- orthorhombic NbO5Ta [Pmc21], uniaxial [010] strain of +1.5%, laterally clamped: DFT (PBE) ΔE vs. the undeformed cell 0.369 meV atom⁻¹, uniaxial stress (+ tensile, − compressive) 0.727 GPa
- monoclinic Ba5NNi4O13 [Pm]: PBE+U length of lattice vector a 9.195 Å, lattice parameter b 3.989 Å, c lattice constant 9.205 Å, angle between the a and c axes of the conventional cell 90.00 °
- delafossite CuO2Sc [R-3m]: DFT (PBE) formation energy from the elements -2.49 eV atom⁻¹
- tetragonal MgO4Zn3 [I-42m], under biaxial strain of -1.5% in the (100) plane: PET-OMat-S+D3(BJ) (machine-learned potential) ΔE vs. the undeformed cell 1.737 meV atom⁻¹, direction-averaged in-plane stress σip (positive for tension) -1.594 GPa
- hexagonal MoReTe4 [P-6m2], under an applied pressure of 1 GPa: DFT (PBE) (remark: doubtful) magnetic moment 0.10 μB per atom
- monoclinic C3Ta2Zr [C2/m]: PET-OMAD-S (machine-learned potential) energy relative to the P21/m ordering 0.602 meV atom⁻¹
- orthorhombic GeO2 [Pna21]: DFT (PBE) (remark: doubtful) mean NN distance 1.765 Å, lattice parameter b 7.262 Å, average of the 4 shortest interatomic distances from the Ge site 1.768 Å
- γ-Si3N4 [Fd-3m], -1% biaxial strain in the (001) plane: GFN1-xTB (tight binding) calculated band gap Eg 4.53 eV; vs observed: unstrained Si3N4 (cubic spinel, Fd-3m): band gap = 4.8 eV (powder, soft X-ray absorption and emission spectroscopy)
- GeSi9 [I-4]: Tersoff (force field) (remark: without LO-TO splitting) highest optical phonon frequency at Γ 532 cm-1
- trigonal LaLuO3 [P3m1]: DFT (PBEsol) Debye characteristic temperature from elastic data 271.4 K
- LaYO3 [P-3m1]: mBJ calculated minimum direct band gap 5.124 eV
- Ru5Pt [P-6m2], +0.75% biaxial strain in the (0001) plane: DFT (PBE) length of lattice vector a 2.755 Å, c lattice constant 13.00 Å, density ρ 13.62 g/cm³, mean NN distance 2.646 Å, shortest center-to-vertex distance in the Ru coordination polyhedron 2.612 Å, longest Ru bond length in the first coordination shell 2.778 Å
- PtTe2, 2D form, both in-plane lattice constants changed by +2%: DFT (PBEsol) wavenumber of the lowest-lying optical phonon at the Brillouin zone centre (negative if imaginary) 129.4 cm-1
- rhombohedral AsBInP [R3m]: DFT (PBEsol) wavenumber of the lowest-lying optical phonon at the Brillouin zone centre (negative if imaginary) 69.06 cm-1
- orthorhombic Cd2Mg3O5 [Immm], under biaxial strain of +3% in the (001) plane: MACE-MPA-0+D3(BJ) (machine-learned potential) ΔE vs. the undeformed cell 15.36 meV atom⁻¹, direction-averaged in-plane stress σip (positive for tension) 7.264 GPa
- monoclinic Cu3Ni3Sn2 [Pm]: DFT-LDA mean atomic volume 12.6 Å3/atom
- orthorhombic B2Ru, -2.4% axial strain in the [100] direction: r2SCAN meta-GGA calculated band gap Eg 0.00 eV; vs observed: unstrained B2Ru (orthorhombic layered, puckered boron honeycomb, Pmmn): band gap = 0 eV (metallic, no gap)
- ReSSe, sheet, on the lattice of WSSe: DFT-LDA DOS within ~0.2 eV of EF 1.039 states/eV per atom
- AlCuTe2, 2D form, in-plane uniaxial ε = +6%, ⊥ shortest lattice translation, other dimensions kept constant: HSEsol valence band maximum below the vacuum level 5.10 eV
- rhombohedral GeO6SnZn2 [R3], under an applied pressure of 12 GPa: DFT (PBE) mean atomic volume 10.3 Å3/atom
- La3Si2 [P4/mbm], -0.5% biaxial strain in the (110) plane: DFT (PBE) perpendicular strain ε⊥ along the (110) normal 0.545 %
- monoclinic Ge2O6Sn [C2], ordered C2 structure with 67% unlike-atom pairs: r2SCAN meta-GGA mean atomic volume 14.7 Å3/atom
- orthorhombic NbS8W3 [Pmm2], with the lattice vectors of NbW3Se8: rev-vdW-DF2 DOS within ~0.4 eV of EF 0.271 states/eV per atom
- trigonal GaInN2 [P3m1]: DFT (PBEsol) mean atomic volume 13.4 Å3/atom